Simulation summary

Bi4Ge3O12 (space group I-43d) was studied in B3LYP, where its high-frequency relative permittivity equals 3.85. In experiments on Bi4Ge3O12 (I-43d), the electronic permittivity is 4.33 (at room temperature, by infrared reflectivity, on a single crystal). Within revTPSS, Cs2Ba3(P2O7)2 (space group P2_12_12_1, orthorhombic) is found to have a volume per atom of 18.0 A^3/atom. Measurements on Cs2Ba3(P2O7)2 (P212121) find a volume of 17.60 Å³/atom (296 K, diffraction). SrGe2 (space group P-3m1) was studied in revTPSS, where its volume per atom equals 25.0 A^3/atom. When SrGe2 (P-3m1) is measured, the volume is 25.11 Å³/atom (diffraction). CoPS3 (space group C2/m) was studied in B3LYP (remark: it relaxed far from the starting structure; in its own antiferromagnetic order), where its magnetic moment per atom equals 0.00 μB/atom. Within B3LYP, danburite (CaSi2B2O8) is found to have a calculated Eg of 7.86 eV. Mg2Cu (space group Fddd, orthorhombic) was studied in BEEF-vdW, where its formation energy from the elements equals -0.11 eV/atom. Measurements on it find a formation enthalpy of -29.41 kJ/mol (calorimetry). Within DFT (LDA), NaCl-type SrO is found to have a low-frequency dielectric constant of 18.6. Experiment gives it a static permittivity of 13.3 (cubic). Within revPBE, α-CsCl is found to have a calculated smallest direct gap of 4.88 eV. In the lab, it shows a band gap of 8.3 eV (CsCl type, mostly low-temperature values). Within LAK, Ni3TeO6 (space group R3, rhombohedral) is found to have a volume per atom of 10.7 A^3/atom. Measurements on Ni3TeO6 (R3) find a volume of 10.34 Å³/atom (diffraction). Within vdW-DF3-opt2, ErPdSb (space group F-43m) is found to have an a-axis lattice constant of 6.507 Å. Experiment gives it a = 6.472 Å (single crystal, single-crystal X-ray diffraction). Within r2SCANh, In2BP3O12 (space group P6_3/m, hexagonal) is found to have a volume per atom of 12.6 A^3/atom. As measured, it has a volume of 12.42 Å³/atom (293 K, diffraction). Within r2SCAN+D3, olivine LiMgPO4 (remark: of the electrons alone, at long wavelengths) is found to have an index of refraction of 1.61 and a linear birefringence of 0.0188. Within r2SCAN+D3, NaCl-type BaTe is found to have a volume per atom of 43.2 A^3/atom. Experimentally, it has a volume of 42.62 Å³/atom (diffraction). Within revPBE+D3, face-centered cubic Pt is found to have an a-axis lattice constant of 3.906 Å. As measured, it has a = 3.923 Å (fcc, 298 K, X-ray diffraction). orthorhombic LaFeO3 (space group Pnma, orthorhombic) was studied in PBE+U (remark: in its own antiferromagnetic order), where its magnetic moment per atom equals 0.00 μB/atom. In experiments on it, the saturation moment per atom is 0.0088 μB (orthorhombic perovskite, single crystal, in a saturating field, weak ferromagnetic moment of canted antiferromagnet). schreibersite (Fe3P) was studied in DFT-r2SCAN, where its formation energy from the elements equals -0.26 eV/atom. In the lab, it shows a formation enthalpy of -0.423 eV/atom (298 K).